Calculated properties

[HSE06] BiNbO4 [P-1]: calculated Eg^dir = 3.85 eV; vs expt.: optical gap = 3.36 eV (at an unstated temperature, by diffuse reflectance, on a polycrystal)
[r2SCAN+rVV10] potassium gold tin sulfide (KAuSnS4) [#2]: cell volume per atom = 30.5 Å³ per atom
[r2SCAN+D4] mercury aluminum chloride (HgAlCl4) [#2]: net magnetization = 0.00 μB/atom
[r2SCAN+rVV10 with independent particles and HSE06's gap, where absorption reaches 1 per μm] KSbBr4 [#15]: E(α = 1 μm⁻¹) = 3.49 eV